Computed values

La$_{3}$In$_{4}$Ge (space group I4/mcm) by DFT (PBE) -> formation energy per atom -0.6 eV/atom
LiMnFeF6 (space group R3), transition: Curie by r2SCAN+U fit to orders -> Curie temperature T$_{C}$ in the mean-field approximation (energy-mapping method) 394 K, paramagnetic Curie temperature θ$_{p}$ by total-energy mapping of magnetic orders -440 K, magnon bandwidth from energy mapping 42 meV
MgGe(BO$_{3}$)$_{2}$ (space group P$\bar{3}$1c) by r2SCAN meta-GGA -> theoretical density 4.06 g/cm3, ΔE vs. competing phases 19 meV/atom, E$_{coh}$ 5.96 eV/atom
NaAuO$_{2}$ (space group Cmcm) by HSE06 hybrid DFT -> calculated band-gap energy 2.8 eV
Na$_{2}$CaS$_{2}$ (space group Pbcn) by HSE06 hybrid DFT -> calculated E$_{g}$ (direct) 3.81 eV
UO$_{2}$(OH) (space group Pna2$_{1}$) by r2SCAN+rVV10 -> calculated band-gap energy 1.6 eV
PbSe (space group R3m) by r2SCAN+rVV10 -> theoretical density 7.33 g/cm3, ΔE vs. competing phases 171 meV/atom, E$_{coh}$ 3.40 eV/atom; vs measured: PbSe (Fm-3m): cohesive energy 523 kJ/mol, or 2.71 eV per atom (heats of formation); PbSe (cubic, Fm-3m): density 8.15 g/cm³
LiOH (space group P4/nmm) by rev-vdW-DF2 -> formation energy per atom -1.6 eV/atom; vs measured: formation enthalpy -487.5 kJ/mol (298 K, reaction-solution calorimetry)
ArTl2F6 (space group Fm-3m) by r2SCAN meta-GGA -> theoretical density 5.74 g/cm3, ΔE vs. competing phases 80 meV/atom, E$_{coh}$ 2.76 eV/atom
KHoS$_{2}$ (space group R$\bar{3}$m) by r2SCAN+rVV10 -> formation energy per atom -2.2 eV/atom
Ba2VSi2O7Br (space group P4bm) by HSE06 hybrid DFT -> formation energy per atom -2.9 eV/atom
MnO(OH) (space group P1) by PBE+U -> V/N 10 Å3/atom; vs measured: MnO(OH) (Pnma): volume 8.72 Å³/atom (diffraction)
Dy3Si2O6Cl5 (space group C2/m) by r2SCAN+rVV10 -> bulk modulus 62 GPa
TlAgCu$_{2}$F$_{6}$ (space group P4/nbm) by r2SCAN meta-GGA -> V/N 13 Å3/atom
YNiAlB (space group Cmcm) by r2SCAN meta-GGA -> V/N 15 Å3/atom
LiMn$_{4}$O$_{8}$ (space group P2/m) by r2SCAN+U -> net magnetic moment μ 1.0 Bohr magnetons per atom
LiMgPdSn-type VFeCoAl by r2SCAN meta-GGA -> formation energy per atom -0.3 eV/atom
CsCeNi$_{4}$As$_{4}$ (space group P4/mmm) by r2SCAN meta-GGA -> formation energy per atom -0.6 eV/atom
CeRh$_{3}$Si$_{2}$ (space group Imma) by r2SCAN meta-GGA (remark: the magnetic order is undecided) -> net magnetic moment μ 0.2 Bohr magnetons per atom
CaCu$_{2}$F$_{7}$ (space group C2/c) by r2SCAN meta-GGA -> net magnetic moment μ 0.0 Bohr magnetons per atom
TlMo2F7 (space group Fm-3m), transition: Néel by r2SCAN+U fit to orders, Monte Carlo -> Néel point from a spin-model fit to magnetic orders 244 K
Ca$_{2}$ReAlP$_{2}$ (space group Ibam) by vdW-DF3-opt2 -> formation energy per atom -0.6 eV/atom
ZrRhAs (space group F-43m) by r2SCAN meta-GGA -> V/N 19 Å3/atom
FeSb3O8 (space group Amm2) by r2SCAN+U -> formation energy per atom -1.5 eV/atom
D8m W$_{5}$Si$_{3}$ by DFT (PBE) -> net magnetic moment μ 0.0 Bohr magnetons per atom
Ca4La3Au3 (space group P63mc) by r2SCAN meta-GGA -> V/N 32 Å3/atom
C2SF6 (space group P21/m) by r2SCAN+D4 -> theoretical density 2.33 g/cm3, ΔE vs. competing phases 550 meV/atom
YMnV$_{2}$O$_{6}$ (space group Pmn2$_{1}$) by the learned potential PET-OMATPES, at its own relaxed structure and not DFT's -> volume after relaxation with a machine learning potential 10.55 Å3/atom, MLIP formation energy (MLIP-relaxed structures) -2.825 eV/atom, MLIP energy above competing phases (MLIP-relaxed structures) 28 meV/atom
RbZn$_{2}$GaAs$_{3}$ (space group P4$_{2}$/mmc) by r2SCAN+rVV10 -> theoretical density 5.03 g/cm3, ΔE vs. competing phases 30 meV/atom, E$_{coh}$ 2.76 eV/atom, total density of states (TDOS) at E$_{F}$ 0.20 per eV per atom
Y$_{2}$Ni$_{2}$Al (space group Immm) by r2SCAN meta-GGA -> bulk modulus 96 GPa
UPS (space group P4/nmm) by r2SCAN meta-GGA (remark: the magnetic order is undecided) -> ferromagnetic stabilization energy relative to the lowest competing magnetic order 0.7 meV per magnetic atom
CrB2 (space group P63/mmc), no spin by r2SCAN meta-GGA -> bulk modulus 278 GPa; vs measured: CrB2 (P6/mmm): bulk modulus 240.2 GPa (single crystal, 300 K, rectangular parallelepiped resonance)